Simulation summary

B2 cobalt aluminide by DFT (r2SCAN) → volume per atom 11.2 A^3/atom
NbAl (P-6m2, no. 187) by PET-OMat-S (machine-learned potential) → volume per atom 17.5 A^3/atom
Pb7S4Se3 (R3m) by AM05 → volume per atom 27.0 A^3/atom
Mg2V3O8 (P31c) by PBE+U → volume per atom 11.1 A^3/atom
HfZr2SiO8 (P-4m2) by DFT (PBE) → volume per atom 11.0 A^3/atom
CoZnTe2 (P-4m2, no. 115), +3% biaxial strain in the (001) plane by CHGNet 0.3.0+D3(BJ) (machine-learned potential) → volume per atom 24.6 A^3/atom
HfGeSi4N8 (Pm, no. 6), +0.75% uniaxial strain along [010] by MACE-MPA-0 (machine-learned potential) → volume per atom 11.9 A^3/atom
Ca8Rh2Co3 (Pm-3m, no. 221) by DFT (PBE) → volume per atom 24.9 A^3/atom
Mn3SnN (R-3m), +1% biaxial strain in the (0001) plane by PET-OMat-S (machine-learned potential) → volume per atom 12.4 A^3/atom
Bi2InGaO6 (P-6m2, no. 187) by SevenNet-0 (machine-learned potential) → volume per atom 14.8 A^3/atom
CoMoGe2 (P2_1, no. 4), +2% uniaxial strain along [010] by PET-OMAD-S (machine-learned potential) → volume per atom 13.9 A^3/atom
Ta3Nb3Ga4 (Amm2, no. 38) by MACE-MPA-0 (machine-learned potential) → volume per atom 16.9 A^3/atom
Ru2Si (P-62m, no. 189) by MACE-MPA-0 (machine-learned potential) → volume per atom 13.5 A^3/atom
Ba3WS6 (Fm-3m, no. 225) by DFT (PBE) → volume per atom 29.3 A^3/atom
bromine trifluoride (BrF3) (Cmc2_1, no. 36) by vdW-DF-C09 (remark: doubtful: it relaxed to a cell whose proportions differ from the given one's by over 8%) → volume per atom 14.8 A^3/atom; vs measured: volume 16.07 Å³/atom (diffraction)
Li2Co3NbO8 (R-3m, no. 166), -3% uniaxial strain along [1-100] by DFT (PBE) → volume per atom 9.7 A^3/atom
Cd3SSeTe (Imm2, no. 44), +2% biaxial strain in the (001) plane by Stillinger-Weber (force field) → volume per atom 29.3 A^3/atom
TaNbP2 (Imm2) by DFT (PBEsol) → volume per atom 15.5 A^3/atom
Hf3Si3N8 (P-6, no. 174) by PET-OMat-S (machine-learned potential) → volume per atom 13.7 A^3/atom
HfTaAl3C4 (P-6m2, no. 187), -1.6% uniaxial strain along [1-100] by DFT (PBEsol) → volume per atom 11.2 A^3/atom
Si2CGe (P3m1), at 6 GPa by DFT (PBEsol) → volume per atom 14.2 A^3/atom
WMoS4 (Pmma), at 2 GPa by GFN1-xTB (tight binding) → volume per atom 16.8 A^3/atom
rock-salt scandium nitride, -3% biaxial strain in the (001) plane by BLYP → volume per atom 11.3 A^3/atom; vs measured: unstrained ScN (Fm-3m): volume 10.94 Å³/atom (diffraction)
V2CSi (Pmmn), at 3 GPa by r²SCAN+SOC → volume per atom 11.6 A^3/atom